At the r²SCAN level, Rb₂PuCl₆ [P3̄m1, trigonal] shows a maximum atom-resolved spin moment of 4.325 μ_B.

At the LDA level, orthorhombic perovskite ScVO₃ shows a maximum atom-resolved spin moment of 1.969 μ_B.

At the r2SCAN+rVV10 level, a (112̄0)-oriented BaMnPtO₆ surface [P312, trigonal] (5.1 Å thin film) shows a maximum atom-resolved spin moment of 1.585 μ_B.

At the HSE12 level, MoTlO₄ [Cmmm, orthorhombic] shows a maximum atom-resolved spin moment of 0.917 μ_B.

At the HSE level, a (0 0 1)-oriented dysprosium orthoaluminate perovskite surface (10.3 Å thin film) shows a maximum atom-resolved spin moment of 4.915 μ_B.

At the LDA level, MgVO₃ [Cmcm, orthorhombic] shows a maximum atom-resolved spin moment of 1.108 μ_B.

At the HSE level, a (1 0 0)-oriented tetragonal strontium iron rhenium oxide surface (11.0 Å thin film) (remark: doubtful) shows a maximum atom-resolved spin moment of 4.021 μ_B.

According to rVV10, CdI2-type vanadium dibromide [P3̄m1, trigonal] (remark: not the ground state) has a maximum atom-resolved spin moment of 2.686 μ_B.

According to GGA-PBEsol, GdAlF6 [Fm-3m] has a maximum atom-resolved spin moment of 6.859 μ_B.

At the r²SCAN level, a (1 0 0)-oriented Cs₂NiCl₅ surface [I4mm, tetragonal] (10.8 Å thin film) shows a maximum atom-resolved spin moment of 0.871 μ_B.

According to PBEsol+U, YTiSi₂O₇ [C2, monoclinic] has a maximum atom-resolved spin moment of 0.921 μ_B.

At the r2SCAN+rVV10 level, PbReF₆ [R3̄, rhombohedral] shows a maximum atom-resolved spin moment of 1.767 μ_B.

When CrCl3 (R-3) is measured, the ordered moment is 2.86 μB (for Cr, at 5.5 K, by neutron diffraction, on a single crystal). At the vdW-DF-C09 level, rhombohedral chromic chloride shows a maximum atom-resolved spin moment of 2.793 μ_B.

When Cr2WO6 (P42/mnm) is measured, the ordered moment is 2.1 μB (tetragonal, for Cr, neutron diffraction). According to r²SCAN, inverse trirutile Cr2WO6 [P42/mnm] (remark: not the ground state) has a maximum atom-resolved spin moment of 2.540 μ_B.

At the MGGAC level, FeC₆N₆H₈O₂ [C2/m, monoclinic] shows a maximum atom-resolved spin moment of 3.723 μ_B.

In experiments on Cu4O3 (I41/amd), the ordered moment is 0.46 μB (for Cu, on Cu²⁺, the only magnetic site, by neutron diffraction, on a natural single crystal). According to HISS, paramelaconite (Cu₄O₃) has a maximum atom-resolved spin moment of 0.755 μ_B.